First-principles data

crystal & symmetry & system & theory & remark & result & expt. \\
\hline
TiZr$_3$Pt$_4$ & Pmmm & - & EAM (force field) & - & cell volume per atom 18.9 A^3/atom & - \\
Ti$_5$Ir$_3$ & Im$\bar{3}$m & - & DFT-HSE06 & - & electronic density of states near the Fermi level (within about 0.2 eV) 0.674 states/eV per atom; Voigt–Reuss–Hill shear modulus 73.15 GPa; isotropic Young's modulus in the Voigt–Reuss–Hill (VRH) scheme 197.5 GPa; elastic tensor component C$_{11}$ 298.3 GPa; elastic tensor component C$_{12}$ 179.8 GPa; elastic tensor component C$_{44}$ 84.26 GPa & - \\
Ga$_7$AlP$_4$As$_4$ & R3m & - & DFT-PBEsol & - & cell volume per atom 21.4 A^3/atom & - \\
InAl$_4$N$_2$P$_3$ & I$\bar{4}$m2 & - & MACE-MPA-0 (machine-learned potential) & - & cell volume per atom 16.7 A^3/atom & - \\
Ti$_2$Rh & I4/mmm & pressurized to 2.5 GPa & PET-OMat-S (machine-learned potential) & - & cell volume per atom 15.2 A^3/atom & - \\
WReS2Te2 & Cm & at 4 GPa & rVV10 & - & electronic density of states near the Fermi level (within about 0.4 eV) 0.239 states/eV per atom & - \\
FePb & P6/mmm & spins up-up-down & DFT-r2SCAN & - & net magnetic moment μ 0.47 μ_B/atom & - \\
Ni$_3$Sb & P6$_3$/mmc & - & MACE-MPA-0 (machine-learned potential) & - & cell volume per atom 12.9 A^3/atom & Ni3Sb (Pmmn): volume = 13.02 Å³/atom (diffraction) \\
Li$_3$AuCl$_4$ & R3m & - & WC & - & lowest ω$_{opt}$(Γ) (< 0 if imaginary) -45.06 cm^-1 & - \\
ScZrN$_2$ & P4/mmm & - & DFT-r2SCAN & - & electronic density of states near the Fermi level (within about 0.2 eV) 0.216 states/eV per atom; ⟨v$_F$⟩ 8.928 10⁵ m/s & - \\
Sc2Ga4AlInO12 & C2 & +2% uniaxial strain along [100], other dimensions held & DFT-r2SCAN & doubtful & harmonic average of the effective mass of holes over crystal directions 2.384 m0 & - \\
NiAuSn & F$\bar{4}$3m & - & RPA@r2SCAN & - & heat of formation 0.09 eV/atom & - \\
half-Heusler TiCoAs & F$\bar{4}$3m & - & DFT (LDA) & without LO-TO splitting & highest optical phonon frequency at Γ 301 cm^-1 & - \\
CaMg$_2$CrSe$_4$ & Fmmm & - & DFT-r2SCAN & not the ground state & net magnetic moment μ 0.00 μ_B/atom & - \\
Hf2V3Co & R-3m & at 5 GPa & SCAN+rVV10 & - & electronic density of states near the Fermi level (within about 0.2 eV) 0.721 states/eV per atom & - \\
AlBN$_2$ & P$\bar{4}$m2 & - & DFT-PBEsol & - & lowest ω$_{opt}$(Γ) (< 0 if imaginary) 230.7 cm^-1; one-third of the trace of the high-frequency dielectric tensor 4.813; directionally averaged long-wavelength refractive index 2.194; optical anisotropy Δn (n$_e$ − n$_o$) -0.021 & - \\
Ga3B3As4P2 & P3m1 & - & HSEsol & - & calculated minimum direct energy gap 0.842 eV & - \\
Fe$_2$YO & Imma & - & DFT-PBEsol & - & longest O bond length in the first coordination shell 1.935 Å & - \\
Ta$_2$Se$_3$ & P2$_1$/m & +1.5% [100] uniaxial strain, lateral dimensions fixed & DFT-HSE06 & - & electronic density of states near the Fermi level (within about 0.2 eV) 0.293 states/eV per atom & - \\
BeMnS2 & I-42d & at 3 GPa & DFT-HSE06 & doubtful & harmonic average of the effective mass of holes over crystal directions 0.766 m0 & - \\
magnesium telluride & P4$_2$/mnm & +1% uniaxial deformation along [100] & WC & - & photon energy at which the absorption coefficient reaches 10 μm⁻¹ 3.326 eV; R(589 nm) 20.83 %; n(589 nm) 2.679; k at 589 nm 0.000; n(193 nm) 1.463; k at 193 nm 2.293 & - \\
GeBiSbSe$_4$ & Cm & - & DFT-r2SCAN & doubtful: it includes the strain energy of another functional's geometry & ΔE relative to the Pm ordered structure (67% unlike pairs) 2.506 meV per atom & - \\
palladium diselenide & P6$_3$/mmc & - & r2SCAN+rVV10 & - & calculated energy gap 0.00 eV & PdSe2 (Pbca): band gap = 0.4 eV (thermal gap) \\
Ba$_2$Cu$_2$Cr$_2$TeS$_5$ & Pm & - & PET-OMat-S (machine-learned potential) & - & bulk modulus B$_0$ 56 GPa & - \\
Ni$_3$Sn & Pmmn & - & DFT-r2SCAN & - & electronic density of states near the Fermi level (within about 0.2 eV) 0.615 states/eV per atom & - \\
SnGeBi4Se8 & - & sheet, +2% biaxial strain in its plane & mTASK & doubtful & conduction band minimum below the vacuum level 5.63 eV & - \\
ScBN$_2$ & R3m & - & DFT-r2SCAN & without LO-TO splitting & highest optical phonon frequency at Γ 1003 cm^-1 & - \\
TlYbSe$_2$ & P6$_3$/mmc & - & DFT-PBEsol & - & cell volume per atom 26.9 A^3/atom & - \\
BaAg2MnS4 & I222 & +2.25% shear strain between [001] and [100] & DFT-HSE06 & - & electronic density of states near the Fermi level (within about 0.2 eV) 0.209 states/eV per atom; spin polarisation of the electronic states near the Fermi level 69.28 %; maximum site-projected spin moment 3.600 μ_B & - \\
Fe$_3$Co$_2$Ni$_7$ & C2 & under biaxial strain of +2% in the (001) plane & MEAM (force field) & - & strain-induced change in total energy 9.678 meV per atom; average in-plane stress (tensile positive) 6.546 GPa & - \\
Ca$_3$GeO$_5$ & P$\bar{4}$3m & under biaxial strain of -0.5% in the (001) plane & DFT-r2SCAN & - & cell volume per atom 14.4 A^3/atom & - \\
CoCuAl$_2$ & I4/mmm & -2% uniaxial deformation along [110] & TM & - & calculated energy gap 0.00 eV & - \\